HSE06 with spin-orbit coupling run on Sr2Bi2Se5 (P-3m1) finished: calculated energy gap = 0.59 eV
HSE run on Li6BiTaO8 (P2) finished: calculated energy gap = 4.15 eV
r²SCAN+U run on Mg3W2O10 (P-1) finished: calculated energy gap = 0.00 eV
HSE run on Cd2SnSiAs4 (I-4) finished: calculated energy gap = 0.92 eV
DD-RSH-CAM with spin-orbit coupling run on Ga2S3 (C2/m) finished: calculated energy gap = 1.86 eV; vs expt.: Ga2S3 (α): optical gap = 3.42 eV (77 K)
HSE run on Ac2TiO5 (P21/c) finished: calculated energy gap = 4.97 eV
DD-r²SCANH with spin-orbit coupling run on Ga2Te3 (Cc) finished: calculated energy gap = 1.24 eV; vs expt.: Ga2Te3 (sphalerite type, F-43m): band gap = 1.1 eV
HSE run on beta-Cd3TeO6 finished: calculated energy gap = 2.47 eV
DD-r²SCANH with spin-orbit coupling run on Ti2GeO6 (Pbcn) finished: calculated energy gap = 4.35 eV
DD-r²SCANH run on SmOI (P4/nmm) (remark: 4f levels left out) finished: calculated energy gap = 5.49 eV
HSE run on Mg2SnSiP4 (Pc) finished: calculated energy gap = 2.29 eV
r²SCAN run on Mo3OsPt2 (P21/m) finished: calculated energy gap = 0.00 eV
G0W0 with spin-orbit coupling run on AcVO4 (Pnma) finished: calculated energy gap = 6.07 eV
GW (G0W0 from r²SCAN) run on BN (R3m), start: r²SCAN finished: calculated energy gap = 7.95 eV; vs expt.: BN (hexagonal layered, P63/mmc): band gap = 6.08 eV (two-photon excitation spectroscopy)
GGA-PBEsol run on Pr2Y3Pt2Bi (I-42m) (remark: 4f levels left out) finished: calculated energy gap = 0.00 eV
HSE run on NdB3C3 (Pm-3n) (remark: 4f levels left out) finished: calculated energy gap = 0.99 eV
HSE run on In2Ga7AlAs10 (P1) finished: calculated energy gap = 1.33 eV
HSE run on PbLa2S4 (I-42d) finished: calculated energy gap = 2.79 eV
HSE run on CoGa3(BO3)4 (R32) finished: calculated energy gap = 3.89 eV
revTPSS run on Cs2SrF4 (I4/mmm) finished: calculated energy gap = 6.11 eV
r²SCAN run on Sr2Ni9B (P6/mmm) finished: calculated energy gap = 0.00 eV
HSE run on MoO3 (I-42d) finished: calculated energy gap = 3.40 eV; vs expt.: MoO3 (α, orthorhombic): band gap = 3.0 eV (bulk, approximate value)
HSE run on BiCuOS (P4/nmm) finished: calculated energy gap = 1.51 eV; vs expt.: band gap = 1.07 eV (powder, infrared diffuse reflectance)
HSE run on Gd2Zr2O7 (Ama2) finished: calculated energy gap = 5.22 eV